With PBE+U, we obtain for h-MnScO3 a cell volume per atom of 11.4 Å³ per atom. Calculations on AlGa5P3As3 [Cm, #8] (ε_[100] = -2%, uniaxial) with GGA-PBEsol yield a cell volume per atom of 21.2 Å³ per atom. With RPBE, we obtain for MnFePd3Ni3 [Amm2] (+3% biaxial strain in the (001) plane) a cell volume per atom of 13.8 Å³ per atom. With PET-MAD-S 1.6 (machine-learned potential), we obtain for α-tungsten diphosphide (ε_[001] = +1.2%, uniaxial) a cell volume per atom of 14.8 Å³ per atom. In experiments on unstrained WP2 (C2/m), the volume is 14.60 Å³/atom (diffraction).